LaAu2 (Imma): theory against experiment

### Melting point
| source | value | notes |
|---|---|---|
| PBEsol | 1268 K | calculated |
| lab | 1487 K | - |